Simulation summary

According to DD-r2SCANH with spin-orbit coupling, ordered Rb0.5Li0.5Br (space group Cmcm) has an energy by which the lowest direct gap exceeds the band gap with the DD-r2SCANH functional of 0.00 eV.
At the Boltzmann equation in r2SCAN level, rhombohedral lanthanum aluminium oxide (temperature: 300, grain: 20) shows an average κL at 300 K (BTE, r2SCAN) of 10.20 W/m·K, a lowest directional κL at 300 K (r2SCAN, phonon BTE) of 9.55 W/m·K, a κL,max/κL,min at 300 K (r2SCAN, BTE) of 1.20, a mean relative spectral width of the phonon modes at 300 K from Boltzmann transport theory at the r²SCAN level of 2.1 %, an off-diagonal fraction κOD/κL at 300 K (BTE, r2SCAN) of 7 % and a phonon thermal conductivity for 20 nm grains at 300 K calculated with r2SCAN of 6.9 W/m·K. Measurements on it find a thermal conductivity of 9 W/(m K) (295 K).
According to HSE06, KNa2Bi (space group Pnma) has a calculated bandgap of 0.3 eV.
At the r2SCAN level, PbHgO3 (space group R-3c) shows a volume of 14 Å3/atom.
At the r2SCAN level, ScBe2C2 (space group P-3m1) shows a 300 K resistivity of 8-nm-wide square nanowires calculated with the r²SCAN functional of 22.2 micro-ohm cm.
At the a learned potential, Reuss's bound at 300 K, on a structure that the potential relaxed and DFT didn't level, Ir2ZnGe (space group Fm-3m) shows a KR (300 K, MLIP) of 231.4 GPa.
According to r2SCAN, K3SbS4 (space group I-43m) has a volume of 29 Å3/atom. In experiments on K3SbS4 (Cmc21), the volume is 29.12 Å³/atom (diffraction).
At the r2SCAN level, pyrite-type zinc dioxide shows an optical dielectric constant of 3.79, a minimum optical phonon frequency at q = 0 of 132 cm^-1, a top of the phonon spectrum at Γ with the LO–TO correction applied of 882 cm^-1 and a mean infrared-active phonon frequency of 254 cm^-1.